At the DFT-HSE06 level, AlGa4Co5 [P4/mmm] (+0.75% uniaxial deformation along [110]) shows a strain energy of 0.574 meV/atom and a σ (uniaxial, tension positive) of 2.159 GPa.
According to WC, CuNi5Sb2 [R-3m] has a calculated band gap Eg of 0.0 eV.
At the DFT (LDA) level, ZnCoIr2 [C2/m] (parallel magnetic moments) (remark: doubtful) shows a volume per atom of 13 A^3/atom.
At the DFT (LDA) level, C3H20N4O10 [Fmm2] shows an average electron effective mass of 2.17 mₑ.
According to DFT-r2SCAN, CaFeSi2O6 [C2/c] (spins alternating (001) planes) has a magnetization M of 0.0 μB per atom.
According to DFT-PBEsol, Pt4YCa3 [I4/mmm] (+0.75% uniaxial deformation along [001]) has a calculated band gap Eg of 0.0 eV.
According to DFT-r2SCAN, ytterbium diiodide [Pnma] has a calculated Eg (direct) of 1.006 eV.
At the PBEsol+D3 level, orthorhombic silicon(IV) sulfide [Ibam] (ε_biax = -1.5% in the (010) plane) (remark: doubtful: it relaxed to a cell whose proportions differ from the given one's by over 8%) shows a volume per atom of 23 A^3/atom. Measurements on unstrained SiS2 (Ibam) find a volume of 24.96 Å³/atom (diffraction).
According to MACE-MPA-0 (machine-learned potential), Al2Zn3O6 [R3m] (remark: without LO-TO splitting) has a highest optical phonon frequency at Γ of 684 cm-1.
At the DFT-r2SCAN level, Ga3Sc5 [P63/mcm] shows a mass density of 4.284 g/cm^3, an average nearest-neighbor distance ⟨dNN⟩ of 2.830 Å, a cell parameter a of 8.083 Å, a c lattice constant of 5.946 Å and a mean radius of the first coordination shell around the scandium site of 2.883 Å. When it is measured, a = 8.067, c = 6.036 Å (Si3Mn5 type).
According to DFT-PBEsol, Sn3Cd2O8 [C2/m] has an average electron effective mass of 0.21 mₑ.
According to rev-vdW-DF2, Pt3TiS4Se4 [P3m1] (at 1 GPa) has a DOS within ~0.4 eV of EF of 0.327 states/eV per atom.